Simulation summary

| Crystal | Space group | System | Method | Result | expt. |
|---|---|---|---|---|---|
| HfSe4V | P-3m1 | - | PBE+D3(BJ) | lattice parameter along the a axis 3.557 Å; c 23.57 Å; density 7.013 g/cc; mean nearest-neighbour distance 2.580 Å; minimum distance from Hf to its nearest neighbors 2.637 Å; longest Hf–neighbour distance in the first coordination sphere 2.638 Å | - |
| monoclinic niobium ditelluride | - | +1.6% (001) biaxial strain | r2SCAN+D3(BJ) | lattice parameter along the a axis 14.90 Å; lattice constant b 3.725 Å; c 9.356 Å; density 7.142 g/cc; mean nearest-neighbour distance 2.747 Å; minimum distance from Te to its nearest neighbors 2.670 Å | NbTe2 (distorted 1T (1T') monoclinic, C2/m): a = 19.39, b = 3.642, c = 9.375 Å (300 K, X-ray diffraction, on the paper's own axes); unstrained NbTe2 (C2/m): density = 7.6 g/cm³ |
| Dy2Ga12Ni | P4/nbm | - | DFT (PBE) | lattice parameter along the a axis 6.005 Å; c 15.40 Å | - |
| FeO3SSc2 | P-6m2 | moments aligned ferromagnetically | DFT (PBEsol) | lattice parameter along the a axis 3.315 Å; c 10.49 Å; density 3.755 g/cc; mean nearest-neighbour distance 2.079 Å | - |
| CaSiSr | Pnma | - | r2SCAN meta-GGA | lattice parameter along the a axis 8.098 Å; lattice constant b 4.939 Å; c 9.106 Å; density 2.841 g/cc; mean nearest-neighbour distance 3.115 Å; minimum distance from Sr to its nearest neighbors 3.267 Å | a = 8.108, b = 4.944, c = 9.17 Å (single crystal, single-crystal X-ray diffraction, on the paper's own axes) |
| Al2As3GaInP | Pm | +1.5% (001) biaxial strain | DFT (PBEsol) | lattice parameter along the a axis 5.781 Å; lattice constant b 4.099 Å; c 8.045 Å; density 4.305 g/cc; mean nearest-neighbour distance 2.447 Å; minimum distance from P to its nearest neighbors 2.373 Å | - |
| AsCrMn2O7 | Cm | - | PBE+U | lattice parameter along the a axis 6.439 Å; lattice constant b 8.842 Å; c 4.991 Å; conventional unit cell angle β 101.0 ° | - |
| AgCuNiSn | Pmm2 | uniaxially strained by +3% along [001] | DFT (PBE) | lattice parameter along the a axis 4.415 Å; lattice constant b 5.427 Å; c 5.266 Å; density 9.180 g/cc; mean nearest-neighbour distance 2.680 Å; minimum distance from Cu to its nearest neighbors 2.687 Å | - |